Computed values

* SnPt2S3Se3 in P3m1: rVV10 bulk modulus 47 GPa
* TeSe in P1, [100] axis strained uniaxially by +0.5%: r2SCAN+D3(BJ) volume 30 Å³ per atom
* Hf5Bi4 in I4/m, +1.6% equibiaxial strain in (001): HSE06 (remark: doubtful) energy relative to the unstrained cell 4.708 meV/atom
* CoCu2Al4 in C2/m, biaxially strained by +3% in the (001) plane, cell otherwise fixed: HSE06 calculated band gap 0.0 eV
* CrRh2Pb in I4/mmm, same cell size and shape as CrRh2Sn: HSE06 magnetic moment 0.0 μB per atom
* TaCu in P4/nmm: r2SCAN+rVV10 density of states within about 0.2 eV of the Fermi level 0.731 states/eV per atom, mean Fermi velocity 4.667 10⁵ m/s
* ordered Ga0.6Al0.4P0.8Sb0.2 in R3m, -0.75% equibiaxial strain in (11-20): SevenNet-0 (machine-learned potential) volume 22 Å³ per atom
* AuGaClBr3 in P1: r2SCAN volume 34 Å³ per atom
* Pt2In in P63/mmc: r2SCAN volume 17 Å³ per atom
* C13H16Ru in P-1: PET-OMAD-S+D3(BJ) (machine-learned potential) lowest optical phonon at the zone centre (negative if imaginary) 35.29 cm⁻¹
* La2Y2Ge2O in I4/mmm: SevenNet-0 (machine-learned potential) formation energy -1.5 eV per atom
* CaZrO3 in R-3c: PBEsol (remark: without LO-TO splitting) highest zone-center phonon 784 cm⁻¹
* ordered Nb3In0.25Al0.75 in Pmmm, [010] axis strained uniaxially by -0.75%: r2SCAN lattice constant a 5.215 Å, lattice constant b 5.197 Å, lattice constant c 10.42 Å, density 7.706 g/cm³, mean distance to the nearest neighbour 2.621 Å, shortest distance from Nb to its first shell of neighbours 2.475 Å
* Sc6In2ON in P4/mmm: MS1 density of states within about 0.2 eV of the Fermi level 0.583 states/eV per atom
* CaAg2AlSe4 in I222: r2SCAN formation energy -0.9 eV per atom
* Sb2AlNAs2 in P-3m1: PET-OMAD-S (machine-learned potential) (remark: without LO-TO splitting) highest zone-center phonon 288 cm⁻¹
* KLaHf2O6 in Amm2, Amm2 starting geometry: PBE0@PBE calculated band gap 6.1 eV
* CoNi2Ag3Pt6 in Pm: SevenNet-0 (machine-learned potential) formation energy 0.0 eV per atom
* PbCd3S4 in Cm: PET-OMAD-S+D3(BJ) (machine-learned potential) volume 25 Å³ per atom
* YGa in Cmcm, [100] axis strained uniaxially by +1%: PBEsol volume 23 Å³ per atom; vs lab value: unstrained YGa (Cmcm): volume = 23.79 Å³/atom (diffraction)
* Ti5NbC2 in Pm: PBEsol density of states within about 0.2 eV of the Fermi level 0.751 states/eV per atom
* Al2MoO6 in P-31m: PBEsol elastic constant C13 162.4 GPa, elastic constant C33 412.9 GPa, elastic constant C44 211.0 GPa, Poisson's ratio (Hill average) 0.226, longitudinal speed of sound in a polycrystal 9.841 km/s, transverse speed of sound in a polycrystal 5.853 km/s
* Mo2VReTe8 in Imm2, -2% equibiaxial strain in (010): GW (G0W0 from r2SCAN) calculated smallest direct gap 1.202 eV
* Li2PbGeS3Se in Cc: optB86b-vdW (remark: doubtful: it includes the strain energy of another functional's geometry) energy relative to the Cm order with 50% unlike pairs 1.965 meV/atom